orthorhombic Co₅Pb in Cmmm by MS2 → theoretical band gap 0.0 eV
CsKTeSe in P3m1, +1.2% uniaxial strain along [11-20] by PBEsol0 → theoretical band gap 2.1 eV
beta-tellurium dioxide in Pbca, at p = 8 GPa by r2SCAN+D3(BJ) (remark: doubtful: it relaxed to a cell whose proportions differ from the given one's by over 8%) → atomic volume 13 Å3/atom; vs measured: TeO2 (Pbca) at ambient pressure: volume 15.36 Å³/atom (diffraction)
orthorhombic MnAu₅ in Cmmm by HSE06 hybrid DFT → enthalpy of formation -0.2 eV per atom